Q: What does DFT-HSE06 give for CaGeO3 perovskite [#62]?
A: The bulk elastic modulus is 201 GPa.
Measurements on CaGeO3 (Pnma) find a bulk modulus of 194 GPa (GdFeO3-type perovskite, isothermal, from high-pressure compression).

Task: estimate the revPBE result for VCo3 [#194].
Answer: volume 11 Å³/atom
When VCo3 (P6/mmm) is measured, the volume is 11.21 Å³/atom (diffraction).

Q: What does LAK give for IrO2 [#136]?
A: The Ir spin magnetic moment ms is 0.26 Bohr magnetons.

Q: What does RPBE give for hcp Er?
A: The lattice constant a is 3.632 Å and the cell parameter along the c axis is 5.644 Å.
As measured, it has a = 3.55, c = 5.59 Å (hcp).

Task: estimate the DFT-HSE06 result for LuCoC2 [#38].
Answer: Co spin magnetic moment ms 0.00 Bohr magnetons

Task: estimate the RPBE result for rock-salt SrO [Fm-3m] (remark: without LO-TO splitting).
Answer: highest optical phonon frequency at Γ 172 cm-1
In the lab, it shows a highest zone-centre phonon of 224 cm⁻¹.

Task: estimate the MS2 result for spinel-type K2Hg(CN)4.
Answer: isotropic modulus of rigidity 3.04 GPa, Young's modulus (isotropic average) 8.60 GPa, isotropic Poisson's ratio 0.414, C11 22.1 GPa, C12 13.9 GPa and C13 13.9 GPa

Q: What does AM05 give for LaCu2 [#191]?
A: The formation enthalpy is -0.1 eV atom⁻¹.

Task: estimate the vdW-DF2 result for matlockite-type BaClF [#129].
Answer: calculated smallest valence-to-conduction band separation at the same k-point 5.41 eV

Q: What does optB86b-vdW give for MgAgAs-type ErPdSb?
A: The formation enthalpy is -1.1 eV atom⁻¹.

Task: estimate the LAK result for Pd2TiIn [#225].
Answer: net magnetization 0.0 Bohr magnetons per atom

Q: What does DFT-PBEsol give for KIn(TeO3)2 [#62]?
A: The volume is 16 Å³/atom.
As measured, KIn(TeO3)2 (Pnma) has a volume of 16.01 Å³/atom (298 K, diffraction).